Q: What does PBEsol give for NaCl-type gallium nitride (remark: without LO-TO splitting)?
A: The highest Γ-point phonon frequency is 242 cm^-1.
Measurements on GaN (F-43m) find a highest zone-centre phonon of 552 cm⁻¹.

Task: estimate the PBE+D2 result for ordered Si0.625Ge0.375 in P-43m (at a pressure of 1.5 GPa) (remark: without LO-TO splitting).
Answer: highest Γ-point phonon frequency 489 cm^-1

Q: What does PBEsol give for cuprite cuprous oxide (biaxial ε_∥ = +0.75%, (001) plane) (remark: without LO-TO splitting)?
A: The highest Γ-point phonon frequency is 655 cm^-1.
Experiment gives unstrained Cu2O (cuprite, Pn-3m) a highest zone-centre phonon of 605 cm⁻¹ (single crystal, infrared reflectance with Kramers-Kronig transformation).

Q: What does CHGNet 0.3.0 (machine-learned potential) give for HgZnSSe in R3m (+1% biaxial strain in the (0001) plane) (remark: without LO-TO splitting)?
A: The highest Γ-point phonon frequency is 196 cm^-1.

Task: estimate the r2SCAN result for fluorite-type cobalt disilicide (biaxial ε_∥ = -1.5%, (111) plane) (remark: without LO-TO splitting).
Answer: highest Γ-point phonon frequency 368 cm^-1

Q: What does MACE-MPA-0 (machine-learned potential) give for BrGeI2Tl in Cm (remark: without LO-TO splitting)?
A: The highest Γ-point phonon frequency is 151 cm^-1.

Q: What does AM05 give for wurtzite indium antimonide (remark: without LO-TO splitting)?
A: The highest Γ-point phonon frequency is 179 cm^-1.
Experiment gives InSb (zincblende, F-43m) a highest zone-centre phonon of 179.6 cm⁻¹ (300 K, polarized micro-Raman).

Task: estimate the MACE-MPA-0 (machine-learned potential) result for Cu2MgO4Zn in Pm (remark: without LO-TO splitting).
Answer: highest Γ-point phonon frequency 526 cm^-1

Task: estimate the rev-vdW-DF2 result for Se2SnZn in P4mm (in the unit cell of SnZnS2) (remark: without LO-TO splitting).
Answer: highest Γ-point phonon frequency 244 cm^-1

Q: What does PET-OMat-S (machine-learned potential) give for As2EuKNi2 in P-3m1 (remark: without LO-TO splitting)?
A: The highest Γ-point phonon frequency is 249 cm^-1.

Task: estimate the Stillinger-Weber (force field) result for Cd3HgSe2Te2 in Pm (remark: without LO-TO splitting).
Answer: highest Γ-point phonon frequency 241 cm^-1

Task: estimate the PBE+D3(BJ) result for SSeW in P-3m1 (-0.75% [11-20] uniaxial strain) (remark: without LO-TO splitting).
Answer: highest Γ-point phonon frequency 422 cm^-1
In experiments on SSeW (P3m1), the highest zone-centre phonon is 422 cm⁻¹ (film, 1 layer, 10 K, Raman).